First-principles data

Compound  Symmetry  System  experiment  Functional  Result
Be₄NiSi  F4̄3m  Be(Ni)⁰ center, cell size N_atoms = 24  -  PBEsol  density of states within about 0.4 eV of the Fermi energy 0.236 states/eV per atom
spinel Fe₂GeO₄  -  -  ordered moment 4.05 μB (for Fe, 1.8 K, neutron powder diffraction)  rSCAN  density of states within about 0.4 eV of the Fermi energy 0.397 states/eV per atom; spin polarisation of the electronic states near the Fermi level -98.65 %; highest spin moment of any atom 3.631 μ_B
HfN₂Zr  P4/mmm  -  -  PBE  density of states within about 0.4 eV of the Fermi energy 0.299 states/eV per atom
HfNbIr2O8  C2/m  -  -  LAK  density of states within about 0.4 eV of the Fermi energy 0.271 states/eV per atom